Calculated properties

crystal	space group	case	observed	theory	remark	result
ScPSe₄	C2/m	-	-	hybrid DFT (HSE06)	-	average volume per atom 30 Å³/atom
Ta2Fe2SnTe	P-4m2	-	-	hybrid DFT (HSE06)	-	calculated smallest direct gap 2.11 eV
LiMg2N2	P-3m1	-	-	DFT (r2SCAN)	-	net magnetization 0.2 μ_B/atom
(101) Cu₂Be₁₃Te₁₄ surface	Pm	-	-	r2SCAN+rVV10	may be polar	E_surf 0.6 J/m2
Ba₂Ta₁₅O₃₂	R3̄	-	-	Meep, on r2SCAN	-	248 nm extinction ratio as a wire-grid polarizer 14.9 dB; wire-grid polarizer transmittance at 248 nm 58 %
NbSbO5	P-1	temperature: 300, grain: 50	-	Boltzmann equation in the hybrid HSE06	-	average lattice thermal conductivity at room temperature from the Boltzmann transport equation (HSE06) 14.43 W/m·K; min. principal κL (300 K, BTE, HSE06) 11.13 W/m·K; max/min LTC anisotropy at room temperature (DFT-HSE06 + BTE) 1.65; HSE06 mean relative line width of the phonon modes at room temperature from the Peierls-Boltzmann equation 1.10 %; fractional contribution of the wave-like channel to κph at room temperature (BTE, HSE06 force constants) 2.00 %; average lattice thermal conductivity at room temperature for a grain size of 50 nm (BTE, HSE06) 6.69 W/m·K
(001) ordered ScGe₀.₅Si₀.₅ surface	Amm2	-	-	r2SCAN+rVV10	-	E_surf 1.3 J/m2
Zr₂Ti₆Tc	P3̄1m	-	-	DFT (r2SCAN)	-	average volume per atom 18 Å³/atom
K₁₂Pr₁₀Se₃S₂₀	P2	gap: HSE06, wavelength: 589, thickness: 500	-	an independent-particle absorption spectrum (r2SCAN+rVV10, shifted to HSE06's gap)	4f levels left out	calculated offset of the absorption edge above Eg 0.30 eV; refractive index n (λ = 589 nm) 2.37; birefringence at 589 nm 0.371
(116) VB surface	I4₁/amd	-	-	DFT (r2SCAN)	-	vacuum work function 3.8 eV
ordered CdSn₀.₅Ge₀.₅P₂	I4̄	-	-	hybrid DFT (HSE06)	-	calculated smallest direct gap 1.40 eV
TiNbVO6	C2/m	-	-	DFT (r2SCAN)	-	average volume per atom 12 Å³/atom
(100) Ta₃W₄GeSi₁₃ surface	C2	-	-	r2SCAN+rVV10	-	E_surf 2.4 J/m2
ScHf₂Ta₄Nb₈	I4/mmm	-	-	DFT (r2SCAN)	-	mass per unit volume 10.87 g cm⁻³; energy relative to competing phases 34 meV per atom; atomization energy per atom 6.62 eV per atom; density of states at the Fermi level 1.29 per eV per atom
LaSe	Fm-3m	-	-	a learned potential, quasi-harmonic to first order, on a structure that the potential relaxed and DFT didn't	-	average linear thermal expansion coefficient at room temperature (machine-learning potential) 10.4 ppm/K; average linear CTE (300–1000 K, MLIP) 10.6 ppm/K; mean Grüneisen constant at room temperature using a machine-learned force field 1.73; αV KT (300 K, ML potential) 2.50 MPa/K; αa(300 K) from a machine-learned interatomic potential 10.4 ppm/K; αb (300 K, MLIP) 10.4 ppm/K
2H-MoS2	P63/mmc	-	volume = 17.86 Å³/atom (diffraction)	r2SCAN+D4	-	average volume per atom 18 Å³/atom